First-principles data

Task: estimate the HSE06 result for Ta at the Ca position (TaCa) in orthorhombic perovskite calcium zirconium trioxide (with 25% tantalum).
Answer: a-axis length 5.799 Å, b lattice parameter 7.786 Å, lattice parameter c 5.547 Å and relative variation of the volume per atom -2.526 %

Task: estimate the r2SCAN result for tetragonal Al4Pt3TiY2 in #115.
Answer: a-axis length 4.116 Å and lattice parameter c 11.01 Å

Task: estimate the rVV10 result for As at the Ge position (AsGe) (site 2 of 2) in monoclinic GeNO2 in #6 (sublattice concentration 1/8).
Answer: a-axis length 4.944 Å, b lattice parameter 3.070 Å, lattice parameter c 8.092 Å, average distance from the dopant site to its 4 nearest neighbors 1.860 Å and relative variation of the volume per atom 1.540 %

Q: What does HSE06 give for Si substituting for O in ferroelectric LiTaO3 in R3c (1 in 24)?
A: The a-axis length is 5.216 Å, the lattice parameter c is 13.94 Å and the relative variation of the volume per atom is 4.088 %.

Q: What does r2SCAN give for Mg3Y3IrPt2 in P31m?
A: The a-axis length is 7.318 Å and the lattice parameter c is 4.083 Å.

Q: What does PBEsol give for Ni at the Co position (NiCo) in trigonal CoFe3Mn2 in #156 (sublattice concentration 1/6)?
A: The a-axis length is 3.943 Å, the lattice parameter c is 4.829 Å, the average distance from the dopant site to its 8 nearest neighbors is 2.440 Å and the relative variation of the volume per atom is 0.319 %.

Q: What does r2SCAN give for S substituting for As (site 5 of 6) in Ga5BAs6 in P1 (1 in 24)?
A: The a-axis length is 3.954 Å, the b lattice parameter is 6.778 Å, the lattice parameter c is 10.28 Å, the average distance from the dopant site to its 4 nearest neighbors is 2.556 Å and the relative variation of the volume per atom is 0.731 %.

Task: estimate the PBEsol result for rhombohedral Ag8LaTe6 in #148.
Answer: a-axis length 7.606 Å, lattice parameter c 22.57 Å, density 7.787 g/cm³, mean nearest-neighbour (NN) spacing 2.806 Å and shortest interatomic contact 2.763 Å

Task: estimate the r2SCAN result for Te at the As position (TeAs) (site 1 of 2) in monoclinic Ga2In2PAs3 in #5 (sublattice concentration 1/12).
Answer: a-axis length 13.00 Å, b lattice parameter 5.906 Å, lattice parameter c 5.906 Å, average distance from the dopant site to its 4 nearest neighbors 2.795 Å and relative variation of the volume per atom 2.717 %

Task: estimate the PBEsol result for monoclinic Sn2CaSe3 in #12.
Answer: a-axis length 7.255 Å, b lattice parameter 12.67 Å and lattice parameter c 4.203 Å

Q: What does PBEsol give for F at the O position (FO) (site 5 of 6) in triclinic TiHf3Sr4O12 in #2 (sublattice concentration 1/24)?
A: The a-axis length is 5.699 Å, the b lattice parameter is 5.708 Å, the lattice parameter c is 8.075 Å, the average distance from the dopant site to its 2 nearest neighbors is 2.207 Å and the relative variation of the volume per atom is 0.598 %.

Q: What does PBEsol give for La2CoSi in R3m?
A: The a-axis length is 4.039 Å and the lattice parameter c is 22.64 Å.

Task: estimate the r2SCAN result for Ba at the Sr position (BaSr) (site 2 of 2) in trigonal Ta2ScSr3O9 in #164 (sublattice concentration 1/6).
Answer: a-axis length 5.734 Å, lattice parameter c 7.022 Å, average distance from the dopant site to its 12 nearest neighbors 2.891 Å and relative variation of the volume per atom 0.875 %

Q: What does r2SCAN give for orthorhombic AlGaIn3Sb5 in #44?
A: The a-axis length is 4.520 Å, the b lattice parameter is 4.521 Å and the lattice parameter c is 31.98 Å.

Task: estimate the r2SCAN result for Sn at the Al position (SnAl) in rhombohedral AlGa4As4Sb in #160 (sublattice concentration 1/4).
Answer: a-axis length 4.120 Å, lattice parameter c 49.90 Å, average distance from the dopant site to its 4 nearest neighbors 2.646 Å and relative variation of the volume per atom 2.019 %

Task: estimate the r2SCAN result for trigonal Al2Nb5TiC4 in #164.
Answer: a-axis length 3.106 Å and lattice parameter c 19.05 Å

Q: What does r2SCAN give for Ba2Mg3Pt2 in C2/m?
A: The a-axis length is 11.76 Å, the b lattice parameter is 4.370 Å, the lattice parameter c is 8.143 Å, the density is 6.603 g/cm³, the mean nearest-neighbour (NN) spacing is 2.898 Å and the interaxial angle β in the conventional cell is 117.5 °.

Task: estimate the HSE06 result for Br substituting for S (site 1 of 3) in Ag3AsS4 in Pmn21 (1 in 16).
Answer: a-axis length 7.915 Å, b lattice parameter 7.130 Å, lattice parameter c 6.665 Å, average distance from the dopant site to its 4 nearest neighbors 2.799 Å and relative variation of the volume per atom 1.912 %

Q: What does r2SCAN give for Bi at the Nb position (BiNb) in tetragonal yttrium orthoniobate (sublattice concentration 1/8)?
A: The a-axis length is 5.214 Å, the lattice parameter c is 11.00 Å, the average distance from the dopant site to its 4 nearest neighbors is 2.006 Å and the relative variation of the volume per atom is 0.785 %.

Task: estimate the r2SCAN+D3(BJ) result for triclinic Te2As2S in #2.
Answer: a-axis length 5.871 Å, b lattice parameter 6.886 Å, lattice parameter c 7.951 Å, density 5.145 g/cm³, mean nearest-neighbour (NN) spacing 2.441 Å and average layer-to-layer distance 7.390 Å

Q: What does r2SCAN give for Ba at the Y position (BaY) in tetragonal AgYSe2 in #113 (with 25% barium)?
A: The a-axis length is 6.968 Å, the lattice parameter c is 4.365 Å, the average distance from the dopant site to its 6 nearest neighbors is 3.149 Å and the relative variation of the volume per atom is 7.713 %.

Task: estimate the r2SCAN result for tetragonal AlNb2Sc in #123.
Answer: a-axis length 4.011 Å and lattice parameter c 4.575 Å

Task: estimate the PBEsol result for Br at the Te position (BrTe) in orthorhombic Pb4S3Te in #38 (sublattice concentration 1/4).
Answer: a-axis length 4.243 Å, b lattice parameter 12.08 Å, lattice parameter c 8.589 Å, average distance from the dopant site to its 6 nearest neighbors 3.155 Å and relative variation of the volume per atom -0.576 %

Task: estimate the r2SCAN result for Sn at the In position (SnIn) (site 1 of 3) in monoclinic Ga3In3P2Sb4 in #8 (sublattice concentration 1/9).
Answer: a-axis length 14.44 Å, b lattice parameter 4.353 Å, lattice parameter c 12.28 Å, average distance from the dopant site to its 4 nearest neighbors 2.781 Å and relative variation of the volume per atom 0.565 %

Q: What does r2SCAN give for C substituting for N in Mo3Ni2N in P4132 (1 in 4)?
A: The a-axis length is 6.620 Å, the average distance from the dopant site to its 6 nearest neighbors is 2.084 Å and the relative variation of the volume per atom is 0.461 %.

Task: estimate the r2SCAN result for Pb at the Cd position (PbCd) in zinc-blende cadmium monosulfide in #216 (sublattice concentration 1/16).
Answer: a-axis length 5.925 Å, average distance from the dopant site to its 4 nearest neighbors 2.809 Å and relative variation of the volume per atom 2.127 %

Q: What does r2SCAN give for tetragonal In2Pd in #140?
A: The a-axis length is 6.565 Å, the lattice parameter c is 5.715 Å, the density is 9.062 g/cm³, the mean nearest-neighbour (NN) spacing is 2.831 Å and the shortest interatomic contact is 2.831 Å.

Q: What does PBEsol give for monoclinic UNa2S3 in #12?
A: The a-axis length is 6.854 Å, the b lattice parameter is 11.86 Å, the lattice parameter c is 6.947 Å, the density is 4.736 g/cm³, the mean nearest-neighbour (NN) spacing is 2.724 Å and the interaxial angle β in the conventional cell is 109.3 °.

Q: What does r2SCAN give for Br substituting for S in Sr2SnO2S2 in C2/m (1 in 8)?
A: The a-axis length is 12.20 Å, the b lattice parameter is 3.878 Å, the lattice parameter c is 7.109 Å, the average distance from the dopant site to its 2 nearest neighbors is 3.028 Å and the relative variation of the volume per atom is 2.900 %.

Task: estimate the r2SCAN result for Sn at the Ga position (SnGa) in monoclinic GaCd2CuS4 in #8 (sublattice concentration 1/4).
Answer: a-axis length 14.68 Å, b lattice parameter 4.010 Å, lattice parameter c 6.848 Å, average distance from the dopant site to its 4 nearest neighbors 2.594 Å and relative variation of the volume per atom 2.564 %

Task: estimate the PBEsol result for FeSb2 in Pnnm.
Answer: a-axis length 5.774 Å, b lattice parameter 6.429 Å, lattice parameter c 3.119 Å, density 8.588 g/cm³, mean nearest-neighbour (NN) spacing 2.525 Å and shortest interatomic contact 2.525 Å
In experiments on FeSb2 (Pnnm), a = 5.825, b = 6.531, c = 3.195 Å (marcasite, X-ray diffraction, on the paper's own axes) and the density is 8.154 g/cm³ (loellingite, 298 K).

Q: What does r2SCAN+D3(BJ) give for In at the Ga position (InGa) (site 2 of 2) in γ-gallium monoselenide (sublattice concentration 1/14)?
A: The a-axis length is 3.774 Å, the average distance from the dopant site to its 4 nearest neighbors is 2.613 Å and the relative variation of the volume per atom is 1.432 %.